DFT results

Compound & Symmetry & Case & Theory & Remark & CBM effective mass [m₀] & measured \\
\hline
BaCaNCl & R3m & - & r2SCAN+rVV10 & - & 0.64 & - \\
Sr₂ZrTiO₆ & P4/mmm & superlattice period 1 + 1 & DFT (PBEsol) & doubtful & 0.65 & - \\
Cd₂Hg₂S₃Se & Amm2 & superlattice period 1 + 1 & r2SCAN meta-GGA & - & 0.05 & - \\
AlIn2GaN4 & Cm & 1 + 1 superlattice & DFT (PBE) & - & 0.10 & - \\
Mg2CdZnSe2S2 & Cm & 4 + 4 superlattice & DFT (PBEsol) & doubtful & 0.25 & - \\
Sr₂Ca₂As₂O & Cmm2 & superlattice period 2 + 2 & mBJ & - & 0.36 & - \\
AlGaPAs & Pmm2 & superlattice period 1 + 1 & DFT-LDA & - & 0.31 & - \\
Ti₂PdPtGeSi & P4̄m2 & superlattice period 2 + 2 & WC & doubtful & 0.56 & - \\
LaYH₂O₄ & P1̄ & superlattice period 2 + 2 & r2SCAN meta-GGA & - & 0.60 & - \\
InGaB2P2Sb2 & P3m1 & 1 + 1 superlattice & PBE+D3 & - & 0.31 & - \\
LiTaS3 & R3c & - & DFT (PBEsol) & doubtful & 0.26 & - \\
AsSI & Pnma & - & PBE+D3(BJ) & - & 0.24 & - \\
Sc2AlGaO6 & R3 & - & DFT (PBEsol) & - & 0.58 & - \\
YBiO2Cl2 & Pmm2 & 3 + 3 superlattice & DFT-LDA & - & 0.71 & - \\
ordered MgTe₀.₅Se₀.₅ & P4/mmm & superlattice period 1 + 1 & DFT (PBEsol) & - & 0.22 & - \\
InGaP2 & Pmc21 & 1 + 1 superlattice & DFT (PBEsol) & - & 0.06 & InGaP2 (alloy, F-43m): electron mass = 0.092 m_e (film, optically detected cyclotron resonance) \\